Calculations on K2BeSnTe4 (I-42m) with DFT-r2SCAN yield a total magnetic moment per atom of 0.00 Bohr magnetons per atom.

Calculations on FeBe (P4/mmm) with DFT-PBE yield a total magnetic moment per atom of 0.84 Bohr magnetons per atom.

Calculations on Zr₃P (I4̄) with DFT-r2SCAN yield a cell volume per atom of 19.8 Å^3/atom.

With DFT-r2SCAN, we obtain for KTcO(AsO₄) (P1̄) a cell volume per atom of 13.0 Å^3/atom.

Calculations on CaMoF6 (Fm-3m) with DFT-r2SCAN yield a ρ of 2.79 g/cm^3, a formation energy ΔEcp relative to the most competing phases of -33 meV per atom and a cohesive energy (E_coh) of 4.90 eV per atom.

Calculations on KCuZnF₆ (F4̄3m) with DFT-r2SCAN yield a magnetization of 0.00 T.

Calculations on LiBiO₂ (Iba2) with DFT-r2SCAN yield a cell volume per atom of 14.7 Å^3/atom. In experiments on LiBiO2 (Ibam), the volume is 14.51 Å³/atom (diffraction).

Calculations on wurtz-kesterite Cu₂ZnSiS₄ with DFT-r2SCAN yield a ρ of 4.04 g/cm^3, a formation energy ΔEcp relative to the most competing phases of -17 meV per atom and a cohesive energy (E_coh) of 3.90 eV per atom. Experimentally, Cu2ZnSiS4 (orthorhombic wurtz-stannite, Pmn21) has a density of 3.97 g/cm³ (calculated from X-ray cell).

Calculations on LaAgSi (I41md) with DFT-PBE yield a ρ of 6.35 g/cm^3, a formation energy ΔEcp relative to the most competing phases of 47 meV per atom, a cohesive energy (E_coh) of 4.30 eV per atom and a total density of states (TDOS) at EF of 0.85 per eV per atom.

With DFT-r2SCAN, we obtain for K₂Be₅P₄ (Cm) a cell volume per atom of 20.3 Å^3/atom.

Calculations on Cs₂OsI₆ (I4/mmm) with DFT-r2SCAN yield a theoretical bandgap energy of 0.31 eV.

With DFT-r2SCAN, we obtain for Na₂Au₃TlAs₂ (R3̄m) a cell volume per atom of 23.6 Å^3/atom.

With r2SCAN+U+rVV10, we obtain for NiMn(OH)6 (P1) a formation energy of -1.28 eV per atom.

Calculations on FePO₄ (P1̄) with r2SCAN+U yield a formation energy of -2.20 eV per atom. As measured, FePO4 (phase not stated) has a formation enthalpy of -299.6 kcal/mol, or -2.165 eV/atom (298 K).

With r2SCAN+rVV10, we obtain for GeH3AsO6 (Pc) a cell volume per atom of 7.7 Å^3/atom.

With r2SCAN+rVV10, we obtain for CuTe₂Cl (P2₁) a bulk modulus K of 20 GPa.

With r2SCAN+rVV10, we obtain for BeHCl (Cmc2₁) a ρ of 1.78 g/cm^3, a formation energy ΔEcp relative to the most competing phases of 0 meV per atom and a cohesive energy (E_coh) of 3.41 eV per atom.

With DFT-r2SCAN, we obtain for CoBeSi (Imm2) a formation energy of -0.33 eV per atom.

Calculations on LiCrS₂ (P3̄m1) with DFT-PBE yield a formation energy of -1.02 eV per atom.

Calculations on YbAuSb (P6₃mc) with DFT-r2SCAN yield a shear modulus of 26 GPa and an E of 68 GPa.

With r2SCAN+U, we obtain for Sr₄Fe₄O₁₁ (Cmmm) a current spin polarization P (maximized over direction) of 0.0 %, a max. AM spin splitting of 0.00 eV, an avg. altermagnetic splitting ΔE_avg of 0.000 eV and an energy by which the lowest altermagnetic ordering is favored over its best non-AM competitor of -19.3 meV per magnetic atom.

Calculations on cubic Rb₂KScF₆ with DFT-r2SCAN yield an ε∞ (r2SCAN) of 2.05.

Calculations on CuH₄TeO₆ (C2) with DFT-PBE yield a ρ of 3.53 g/cm^3, a formation energy ΔEcp relative to the most competing phases of 28 meV per atom and a cohesive energy (E_coh) of 3.68 eV per atom.

Calculations on LiFeF₄ (I4̄) with r2SCAN+U (remark: the magnetic order is undecided) yield a total magnetic moment per atom of 0.00 Bohr magnetons per atom.